Formula & Space group & Theory & Mean atomic volume [Å^3/atom] & measured \\
\hline
Co3Cr2Ni3S8 & F222, orthorhombic & PET-OMat-S (machine-learned potential) & 17.3 & - \\
NiV2Se4 & P-1 & PBEsol & 16.4 & NiV2Se4 (C2/m): volume 17.41 Å³/atom (diffraction) \\
Ag12SbSn3 & Fmm2, orthorhombic & r²SCAN & 19.0 & - \\
Ca2ZnNSb & P21/m & MACE-MPA-0 (machine-learned potential) & 21.9 & - \\